Simulation summary

r2SCAN gives Hg2SeTe in I-42d (remark: without LO-TO splitting) a highest Γ-point phonon frequency of 162 cm⁻¹. PBEsol predicts that Mo5W3 in Im-3m has a ρ(300 K) of 5.8 μΩ-cm. LDA predicts that RbK3Zn2As2H2 in Pm (-1.2% uniaxial strain along [001]) has a mean atomic volume of 24.2 A^3/atom. BLYP predicts that CsRhS2 in R-3m has an orientationally averaged effective hole mass (harmonic average) of 1.058 m0. r2SCAN gives Hg4SeTe3 in Pm (remark: without LO-TO splitting) a highest Γ-point phonon frequency of 158 cm⁻¹. PBEsol gives CoIrSr2Si2 in P-4m2 a mean atomic volume of 22.7 A^3/atom. TASK gives Zn5BeO6 in P31m a m_e* of 0.31 m0. r2SCAN predicts that V4NiPd in Cmmm (-3% biaxial strain in the (001) plane) has a mean atomic volume of 12.8 A^3/atom. r2SCAN+D3(BJ) predicts that PdO2 in P63mc (+1.5% biaxial strain in the (0001) plane, other dimensions held) has a total energy per atom referenced to zero strain of 6.093 meV atom⁻¹ and a ⟨σ_∥⟩ (tension positive) of 6.038 GPa. MACE-MPA-0 (machine-learned potential) gives L10 PtFe in P4/mmm (under 6 GPa pressure) a mean atomic volume of 13.7 A^3/atom. As measured, PtFe (P4/mmm) at ambient pressure has a volume of 13.80 Å³/atom (diffraction). AM05 gives Zn2IBr3 in P-4m2 a computed energy gap of 0.00 eV. HSE12s predicts that ZrLi4S4 in I-42m has a computed lowest direct bandgap of 4.374 eV and an orientationally averaged effective hole mass (harmonic average) of 1.569 m0. PBEsol+DMFT gives RuAl in P21/m (in the AlCu lattice) (remark: doubtful: a control may not isolate what it is meant to, or may not be quite as described) a mass enhancement factor of 1.223. PET-OMat-S (machine-learned potential) gives Ga4InSb3Te3 in Pmm2 a Hill shear modulus of 15.07 GPa, a VRH Young's modulus of 38.06 GPa, a maximum zone-centre phonon frequency ω_max of the modelled cell of 212.0 cm⁻¹, an energy relative to the composition-weighted average of Ga5Sb3Te3 and In5Sb3Te3 in their Pmm2 forms of 11.76 meV atom⁻¹, a ν_VRH of 0.262 and a v_L (polycrystal) of 3.007 km s⁻¹. HSE12+SOC gives Ta10TiZr in C2/m a DOS within ~0.4 eV of E_F of 1.010 states/eV per atom. PBEsol predicts that Li2CsSb in Fm-3m (remark: without LO-TO splitting) has a highest Γ-point phonon frequency of 189 cm⁻¹. LDA predicts that TiMoAu in P4/nmm has a mean atomic volume of 15.5 A^3/atom. PBEsol gives ScHgRbF6 in P312 (uniaxially strained by -1.2% along [11-20]) a total energy per atom referenced to zero strain of 0.223 meV atom⁻¹ and an axial stress under uniaxial loading (tensile positive) of -0.300 GPa. HSE06 predicts that SnRe3Ge2 in P6/mmm (in the Mn3SnGe2 lattice) has a DOS within ~0.2 eV of E_F of 0.495 states/eV per atom. HSE06 gives WCs3O3F3 in R3 a computed energy gap of 6.16 eV. HSE06 gives alpha-Li2O (+4.5% strain along the [001] axis, no transverse cell relaxation) a lowest ω_opt(Γ) (< 0 if imaginary) of 413.2 cm⁻¹. PET-OMAD-S (machine-learned potential) predicts that Tl3Sr2BaS3Cl3 in Cm has a mean atomic volume of 30.9 A^3/atom. PBEsol gives GaAl3As2BiSb in Cm a heat of formation of -0.16 eV atom⁻¹. HSE06 gives AlZnBTe4 in I-4 a mean atomic volume of 28.3 A^3/atom. r2SCAN gives Mn2V3TaTi4 in Amm2 a DOS within ~0.4 eV of E_F of 1.305 states/eV per atom and a maximum zone-centre phonon frequency ω_max of the modelled cell of 320.7 cm⁻¹. r2SCAN gives Hf3GeC in Cmcm a DOS within ~0.2 eV of E_F of 0.450 states/eV per atom. SevenNet-0 (machine-learned potential) predicts that MoWV2 in Fm-3m (under 3 GPa pressure) has a lowest ω_opt(Γ) (< 0 if imaginary) of 131.6 cm⁻¹. r2SCAN gives HgZnCd2Te4 in Pm a heat of formation of -0.46 eV atom⁻¹. r2SCAN predicts that SrF2 in P-62m has a mean atomic volume of 14.5 A^3/atom. As measured, SrF2 (Fm-3m) has a volume of 15.54 Å³/atom (diffraction). HSE06 gives Zr4AgAl3 in I4/mmm a mean atomic volume of 19.3 A^3/atom. r2SCAN predicts that Hg3CdSSeTe2 in Cm has a heat of formation of -0.31 eV atom⁻¹. r2SCAN gives K2MoF5 in P4/mmm (remark: not the ground state; doubtful: two programs disagree under PBEsol) a heat of formation of -2.80 eV atom⁻¹.